Computed values

| Compound | Symmetry | Case | expt. | Functional | Remark | Result |
|---|---|---|---|---|---|---|
| ordered GeS$_{0.25}$Se$_{0.75}$ | #6 | +0.5% strain applied along the [010] axis | GeS0.25Se0.75 (alloy, Pnma): band gap 1.27 eV (nanostructure, diffuse reflectance) | HSE06@PBE | doubtful: the step to a band edge, which was taken from another method's bands, may not hold here | calculated band-gap energy 1.31 eV |
| Ni2In3 | P-3m1 | - | - | PBE | - | DOS near E$_F$ (about ±0.2 eV) 0.336 states/eV per atom |
| C | R-3m | - | C (diamond, Fd-3m): highest zone-centre phonon 1332 cm⁻¹ (single crystal, Raman) | GFN1-xTB (tight binding) | without LO-TO splitting | highest-frequency Γ mode without LO–TO splitting 1516 cm^-1 |
| LaAgO2 | P-6m2 | -4.5% biaxial strain in the (0001) plane | - | PBE | - | total DOS at the Fermi energy 0.017 states/eV per atom; strain energy per atom 37.84 meV atom⁻¹; average in-plane normal stress (+ tensile, − compressive) -8.178 GPa |
| Al2CS | R3m | -2% biaxial strain in the (0001) plane | - | HSE06@PBE | - | calculated band-gap energy 1.65 eV |
| InScO$_3$ (indium scandium oxide) | #194 | - | - | LDA | - | calculated band-gap energy 2.55 eV |
| CsCl-type AlIr | - | - | - | PBEsol | - | ⟨v$_F$⟩ 4.602 10⁵ m/s |
| Zn$_3$K$_2$N$_2$Te | #191 | - | - | PET-MAD-S 1.6 (machine-learned potential) | - | average volume per atom 25.5 Å3/atom |
| Cd$_2$Bi$_2$Te$_5$ (cadmium bismuth telluride) | #164 | at the lattice parameters of Pb$_2$Bi$_2$Te$_5$ | - | HSE06 | - | calculated min. direct gap 0.181 eV |
| Fe-Co-Pd compound Fe$_2$CoPd | #47 | - | - | MACE-MPA-0 (machine-learned potential) | - | average volume per atom 12.8 Å3/atom |
| Mn-Fe-Ni compound MnFe$_2$Ni$_3$ | #10 | (001) plane strained biaxially by +2% | - | PBE | - | DOS near E$_F$ (about ±0.2 eV) 0.702 states/eV per atom; spin polarization near the Fermi level -38.91 %; largest single-site spin moment (m$_{max}$) 3.329 Bohr magnetons; strain energy per atom 9.537 meV atom⁻¹; average in-plane normal stress (+ tensile, − compressive) 6.319 GPa |
| MgZn3O4 | P3m1 | -3% uniaxial strain along [0001], other dimensions held | - | PBE | without LO-TO splitting | highest-frequency Γ mode without LO–TO splitting 583 cm^-1 |